DFT results

* ruthenium vanadium oxide RuVO₄ (space group P2₁/c, monoclinic): DFT-PBEsol calculated band gap 0.00 eV
* BaTiO₃ (barium metatitanate) (space group C222₁, orthorhombic): WC calculated band gap 2.12 eV [measured: BaTiO3 (P4mm): band gap = 3.2 eV]
* Pb2ZrSnO6 (space group Fm-3m): DFT-HSE06 calculated band gap 3.67 eV
* zinc-blende CdTe (space group F-43m), on the lattice of HgTe: HSE06+D3(BJ) calculated band gap 1.51 eV [measured: unstrained CdTe (F-43m): band gap = 1.56 eV (bulk)]
* SrCaTe2 (space group P4/mmm): HSE06@PBE calculated band gap 2.50 eV
* fluorite silicon(IV) oxide: SCAN calculated band gap 2.31 eV [measured: SiO2 (quartz, P3121): band gap = 9.0 eV (approximate)]
* intermetallic ScCu₂ (space group I4/mmm, tetragonal): WC calculated band gap 0.00 eV
* Cd2Mg3O5 (space group I-4m2): DFT-PBE calculated band gap 0.95 eV
* Ga₂GeSiO₇ (space group Cm, monoclinic): HSEsol calculated band gap 4.61 eV
* MnS (manganous sulfide) (space group I-4m2, tetragonal), +2% biaxial strain in the (001) plane, other dimensions held: DFT-HSE06 calculated band gap 3.45 eV
* gallium aluminum nitride GaAl₂N₃ (space group P3m1, trigonal): DFT (LDA) calculated band gap 3.02 eV [measured: GaAl2N3 (alloy, P63mc): band gap = 4.87 eV (film, optical transmittance and reflectance)]
* magnesium zinc selenide Mg₃ZnSe₄ (space group P-43m, cubic): AM05 calculated band gap 2.07 eV
* rubidium palladium telluride Rb₂Pd₃Te₄ (space group Fddd, orthorhombic), on the lattice of Rb2Pd3Se4: DFT-PBEsol calculated band gap 0.00 eV
* ottemannite ditin trisulfide (space group Pnma, orthorhombic), +1% biaxial strain in the (010) plane: DFT (LDA) calculated band gap 0.49 eV [measured: unstrained Sn2S3 (Pnma): band gap = 1.09 eV]
* scandium gallium nitride Sc₃GaN₄ (space group C2/m, monoclinic): DFT-r2SCAN calculated band gap 0.97 eV
* WTiS₃Se (space group P3m1, trigonal), at 1.5 GPa: DFT-PBEsol calculated band gap 0.00 eV
* Hf₃SiO₈ (space group C2/m, monoclinic): DFT-PBEsol calculated band gap 2.74 eV
* C11b Cr₂Al, -1% uniaxial strain along [110]: LDA (VWN) calculated band gap 0.00 eV
* cubic cobalt diselenide: HSE03 calculated band gap 0.00 eV [measured: band gap = 0 eV (a metal, no gap)]
* orthorhombic SrSnO3 (space group Pnma): PBE+D3 calculated band gap 1.62 eV [measured: band gap = 4.0 eV (approximate value)]
* Hf₂CSi (space group R-3m, rhombohedral), at 4 GPa: DFT (LDA) calculated band gap 0.00 eV
* sodium copper iodide Na₃CuI₄ (space group R-3m, rhombohedral): DFT-PBEsol calculated band gap 1.65 eV
* Hf₂SnGeO₈ (space group Immm, orthorhombic), +1% biaxial strain in the (100) plane: DFT-PBEsol calculated band gap 1.92 eV
* beryllium cadmium zinc selenide BeCd₂ZnSe₄ (space group Pm, monoclinic), +1.5% biaxial strain in the (100) plane, other dimensions held: revPBE calculated band gap 1.05 eV
* CsAu (space group Pm-3m), -2.25% uniaxial strain along [111], other dimensions held: optB88-vdW calculated band gap 0.94 eV [measured: unstrained CsAu (CsCl type, Pm-3m): optical gap = 2.6 eV (298 K)]
* BaSrTi2O6 (space group P4mm), +1.6% uniaxial strain along [110]: SCAN calculated band gap 2.22 eV [measured: Ba0.5Sr0.5TiO3 (alloy, Pm-3m): optical gap = 3.05 eV (film, spin-coated at 5500 rpm on Si(100), annealed 850 C, reflectance Tauc plot)]
* Al4P3As (space group Amm2): GW (G0W0 from PBE) calculated band gap 2.07 eV
* copper gallium iodide CuGaI₄ (space group I-4, tetragonal), +1.5% biaxial strain in the (001) plane: GLLB-SC calculated band gap 3.09 eV
* Co2PtNiSi4 (space group Pm), +6.75% shear strain between [100] and [010]: DFT-PBE calculated band gap 0.00 eV
* Li2TaNbO6 (space group R3), +3.38% shear strain between [11-20] and [0001]: HSE06@PBE calculated band gap 5.43 eV
* In6GaSbAs6 (space group R3m), at 0.5 GPa: DFT-r2SCAN (remark: doubtful: the gap is so narrow that the bands may be crossed or inverted) calculated band gap 0.03 eV
* LaScO₃ (lanthanum scandium oxide) (space group R-3c, rhombohedral): HSEsol calculated band gap 5.79 eV [measured: LaScO3 (Pnma): band gap = 6.0 eV (onset of optical conductivity)]